{"compound": "gamma-GaSe", "space_group": "R3m", "system": "sheet, number of layers: 2", "method": "PBE+D3(BJ)", "electron affinity [eV]": 3.98, "observed": "GaSe (phase not stated): electron affinity = 3.35 eV"}
{"compound": "As2Sb2SeS2Te3", "space_group": "P-1", "method": "PET-OMat-S+D3(BJ) (machine-learned potential)", "average volume per atom [Å³ per atom]": 26.4}
{"compound": "AlGaO3", "space_group": "R-3", "method": "PBEsol", "average volume per atom [Å³ per atom]": 9.1}
{"compound": "L12 Fe3Pt", "space_group": "Pm-3m", "method": "PBE", "magnetic moment [Bohr magnetons per atom]": 2.11, "observed": "saturation moment per atom = 2.2 μB (Cu3Au (L1_2) type, ordered, extrapolated to 0 K, magnetization)"}
{"compound": "SnGe5", "space_group": "P3m1", "system": "In_Sn, site fraction 1/4", "method": "LAK", "density of electronic states g(E) within roughly 0.4 eV on either side of the Fermi level [states/eV per atom]": 0.106}
{"compound": "PbAl2SnO6", "space_group": "R3", "method": "MACE-MPA-0+D3(BJ) (machine-learned potential)", "GH [GPa]": 78.00, "E_Hill [GPa]": 202.5, "c11 [GPa]": 332.3, "c12 [GPa]": 142.4, "c13 [GPa]": 73.58, "c33 [GPa]": 279.0}
{"compound": "GeSe", "system": "sheet", "method": "LDA", "ionization potential (IP) [eV]": 4.87}
{"compound": "Al5P3As2", "space_group": "Imm2", "system": "(100) surface, 4.0 Å film", "method": "r2SCAN", "calculated energy band gap [eV]": 2.51}
{"compound": "Ba2As2Se5", "space_group": "P2_1", "system": "neutral Ba_i, 36-atom host supercell, chemical potentials taken from the elemental phases", "method": "LDA", "remark": "doubtful: it includes the strain energy of another functional's geometry", "ΔEf [eV]": -2.31}
{"compound": "α-SnS", "space_group": "Pnma", "system": "Br_S, doped at 1 in 16, biaxially strained by +2.4% in the (100) plane", "method": "r²SCAN+rVV10", "remark": "doubtful", "substitution energy E_sub [eV]": 0.56}
{"compound": "AlAs", "system": "neutral V_Al, 54-atom simulation cell, As-rich chemical potentials", "method": "PBE", "remark": "doubtful", "ΔEf [eV]": 2.86}
{"compound": "TiBr2Cl2", "space_group": "P2", "method": "vdW-DF-cx", "alloy formation enthalpy from the P2/c parent compounds TiCl4 and TiBr4 [meV/atom]": 3.319}
{"compound": "Zr3Si2", "system": "(100) film, around 11 angstroms thick, outermost silicon swapped out for arsenic", "method": "PBEsol", "density of electronic states g(E) within roughly 0.2 eV on either side of the Fermi level [states/eV per atom]": 1.006}
{"compound": "CuPt-ordered InGaSb2", "space_group": "R3m", "system": "(11-20) surface, 4.5 Å film", "method": "PBEsol", "electron affinity [eV]": 3.84}
{"compound": "Al2PSb (11-20) surface", "space_group": "P3m1", "system": "film 8.2 angstroms in thickness", "method": "PBE+D3(BJ)", "electron affinity [eV]": 3.84}
{"compound": "ScAlO3", "space_group": "R-3c", "method": "r2SCAN", "average volume per atom [Å³ per atom]": 9.4, "observed": "ScAlO3 (Pnma): volume = 9.30 Å³/atom (283 K, diffraction)"}